Calculated properties

- CoSi (P6$_{3}$/mmc, No. 194): DFT (PBE) volume 14.9 Å³ per atom
- anhydrite (CaSO$_{4}$), (010) in-plane biaxial strain of -4.5%: PET-MAD-S 1.6 (machine-learned potential) volume 11.9 Å³ per atom; vs measured: unstrained CaSO4 (Cmcm): volume 12.73 Å³/atom (diffraction)
- Nb$_{2}$CSi (Pmmn, No. 59), under an applied pressure of 12 GPa: DFT (PBE) volume 13.5 Å³ per atom
- Mo$_{3}$WN$_{4}$ (Fmm2, No. 42), uniaxial strain ε = -1.6% along [010]: PET-MAD-S 1.6 (machine-learned potential) volume 10.0 Å³ per atom
- Ti (Fm-3m): revPBE volume 17.7 Å³ per atom; vs measured: Ti (P63/mmc): volume 17.66 Å³/atom (diffraction)
- SiSn (I$\bar{4}$m2, No. 119): GFN1-xTB (tight binding) volume 18.9 Å³ per atom
- NiCoFeMn (Pmmm, No. 47): SevenNet-l3i5 (machine-learned potential) (remark: doubtful: it relaxed to a cell whose proportions differ from the given one's by over 8%) volume 11.3 Å³ per atom
- GeSi$_{3}$O$_{8}$ (C2, No. 5), under an applied pressure of 12 GPa: DFT (PBEsol) volume 10.6 Å³ per atom
- LaGdO2S (P3m1), -3% uniaxial strain along [11-20]: MACE-MPA-0 (machine-learned potential) volume 18.4 Å³ per atom
- K2SeBr6 (Fm-3m): DFT (PBEsol) volume 30.8 Å³ per atom; vs measured: volume 30.91 Å³/atom (diffraction)
- Ti2CoAl (P4/mmm): MACE-MPA-0 (machine-learned potential) volume 14.4 Å³ per atom
- LuScSi2O7 (C2), at 8 GPa: DFT (PBEsol) volume 11.4 Å³ per atom
- cubic perovskite PbSnO3 (Pm-3m), at 9 GPa: r2SCAN meta-GGA volume 12.8 Å³ per atom; vs measured: PbSnO3 (Fd-3m) at ambient pressure: volume 15.39 Å³/atom (diffraction)
- K2NiF4-type NiPr$_{2}$O$_{4}$: CHGNet 0.3.0 (machine-learned potential) volume 14.2 Å³ per atom; vs measured: NiPr2O4 (Cmce): volume 13.16 Å³/atom (diffraction)
- α-BeO: DFT (PBEsol) volume 6.9 Å³ per atom; vs measured: volume 6.90 Å³/atom (diffraction)
- CoSbH$_{3}$ (Cmcm, No. 63): rev-vdW-DF2 volume 10.8 Å³ per atom
- Zr$_{3}$Hf$_{3}$N$_{4}$ (Cm, No. 8), uniaxial strain ε = -2% along [001]: PET-OMat-S (machine-learned potential) volume 14.1 Å³ per atom
- In2GaAl3Sb6 (P3m1): PET-OMat-S (machine-learned potential) volume 32.3 Å³ per atom
- C54-TiSi$_{2}$, (001) in-plane biaxial strain of +2.4%: MACE-MPA-0 (machine-learned potential) volume 14.5 Å³ per atom; vs measured: unstrained TiSi2 (Fddd): volume 14.14 Å³/atom (diffraction)
- AgLi$_{2}$HF$_{2}$ (P$\bar{3}$m1, No. 164): DFT (PBEsol) volume 10.0 Å³ per atom
- Au$_{2}$CaBaSi$_{2}$ (Pmm2, No. 25), uniaxial strain ε = -1.5% along [001]: PET-OMAD-S (machine-learned potential) volume 23.9 Å³ per atom
- AlAu$_{2}$ (P6$_{3}$/mmc, No. 194): EAM (force field) volume 17.4 Å³ per atom
- Co$_{7}$Mo$_{3}$Ti$_{3}$ (R3m, No. 160): PET-OMat-S (machine-learned potential) volume 12.7 Å³ per atom
- VZrO$_{4}$ (P$\bar{4}$m2, No. 115): vdW-DF-cx volume 10.2 Å³ per atom
- YScO$_{3}$ (R$\bar{3}$c, No. 167), under an applied pressure of 2.5 GPa: MACE-MPA-0 (machine-learned potential) volume 14.2 Å³ per atom
- GaAlNP (P3m1): DFT (PBE) volume 15.5 Å³ per atom
- ZnMgSe$_{2}$ (R$\bar{3}$m, No. 166): DFT (PBEsol) volume 19.3 Å³ per atom
- NaNbS2 (P63/mmc), -1.5% biaxial strain in the (0001) plane: DFT (PBE) volume 17.6 Å³ per atom; vs measured: unstrained NaNbS2 (P63/mmc): volume 17.81 Å³/atom (diffraction)
- Zn$_{2}$SSe (P3m1, No. 156): Stillinger-Weber (force field) volume 21.4 Å³ per atom
- AlGaN$_{2}$ (P3m1, No. 156), under an applied pressure of 12 GPa: DFT (PBEsol) volume 10.3 Å³ per atom
- GaN: PW91 volume 11.7 Å³ per atom; vs measured: volume 11.52 Å³/atom (diffraction)
- MoW$_{3}$TeSe$_{7}$ (Pm, No. 6), (001) in-plane biaxial strain of -3%: MACE-MPA-0+D3(BJ) (machine-learned potential) volume 20.4 Å³ per atom